We ran PET-OMat-S (machine-learned potential) on orthorhombic In₆P₅As in #21 and found that its average volume per atom is 27.0 A^3/atom.
We ran r2SCAN on OsSb2 in Pnnm and found that its formation energy per atom is -0.08 eV atom⁻¹. Experimentally, OsSb2 (Pnnm) has a formation enthalpy of -22.2 kJ/mol (powder, high-temperature direct synthesis calorimetry).
We ran PBEsol on monoclinic VTa₂NbO₈ in #6 and found that its average volume per atom is 11.3 A^3/atom.
We ran r2SCAN on rhombohedral lithium hexafluoroarsenate in #148 ((0001)-plane biaxial strain: +1.6%) (remark: doubtful: the pseudopotential, basis or grid may have caused an error) and found that its density is 3.533 g/cc.
When orthorhombic TiVP₂ in #44 ((010) in-plane biaxial strain of +2.4%, no out-of-plane cell relaxation) is calculated with PBE, the total magnetic moment per atom is 0.11 μB per atom.
When Fe3NiB4 in Pm is calculated with PET-OMat-S (machine-learned potential), the lowest Γ-point phonon frequency excluding acoustic modes (imaginary reported as negative) is 193.3 cm-1.
We ran HSE06@PBE on orthorhombic ordered Na₀.₇₅Rb₀.₂₅F in #65 and found that its calculated Eg is 7.48 eV.
We ran HSE06@PBE on cubic K₂BiNbO₆ in #225 (constrained to the K₂TaNbO₆ lattice) and found that its calculated minimum direct band gap is 2.654 eV.